* CsY2CAs [P4mm, #99], (001)-plane biaxial strain: -1%: DFT-PBE out-of-plane strain ε⊥ for the (001) orientation 0.613 %
* omega-tantalum: rSCAN density of electronic states g(E) within roughly 0.2 eV on either side of the Fermi level 0.970 states/eV per atom, ⟨vF⟩ 4.906 10⁵ m/s
* Sr2Hg4CdAl intermetallic [R-3m, #166]: PET-OMAD-S (machine-learned potential) lowest Γ-point phonon frequency excluding acoustic modes (imaginary reported as negative) 24.34 cm⁻¹
* CrPSe4, sheet: DFT (LDA) total magnetic moment per atom 0.50 Bohr magnetons per atom
* titanium nitride (TiN) [P63/mmc, #194], under uniaxial strain of +1% in the [11-20] direction: DFT-PBEsol density of electronic states g(E) within roughly 0.2 eV on either side of the Fermi level 0.558 states/eV per atom, strain energy per atom 1.264 meV/atom, uniaxial tensile stress (negative in compression) 4.562 GPa
* Sr3ZrTi2O9 [P-3m1], +1.5% biaxial strain in the (11-20) plane: rigid-ion Morse (force field) volume 13.0 A^3/atom
* W2MoO9 [P-3m1], +3.6% biaxial strain in the (0001) plane: DFT-PBE out-of-plane strain ε⊥ for the (0001) orientation -4.078 %
* HZO (HfZrO4) [Pc, #7], (001)-plane biaxial strain: +1%: DFT-PBEsol volume 11.2 A^3/atom
* bismuth manganite (BiMnO3) [Pm-3m, #221]: DFT (LDA) (remark: doubtful: it includes the strain energy of another functional's geometry) enthalpy of formation -1.53 eV per atom
* Ga3AlPAs3 [Amm2, #38]: HSE06@PBE theoretical Eg 1.43 eV
* Fe2Co3Pd3 intermetallic [P4mm, #99], in the unit cell of Fe2Co3Ni3: DFT-PBEsol average nearest-neighbor distance 2.383 Å, mean Pd-site bond distance (CN = 12) 2.518 Å
* zinc cadmium aluminum oxide (ZnCdAl4O8) [F-43m, #216]: MACE-MPA-0 (machine-learned potential) volume 10.3 A^3/atom
* cadmium mercury bismuth fluoride (CdHgBiF) [P-6m2, #187]: PBE+D3(BJ) enthalpy of formation -0.46 eV per atom
* Ru2Si3 [Pbcn]: SevenNet-0+D3(BJ) (machine-learned potential) volume 13.6 A^3/atom [measured: volume = 13.45 Å³/atom (diffraction)]
* AgCuIn2S4 [I-4]: PBE+D3 volume 22.7 A^3/atom
* monoclinic sodium carbonate, (100)-plane biaxial strain: +3.6%: HSE06@PBE theoretical min. direct gap 5.476 eV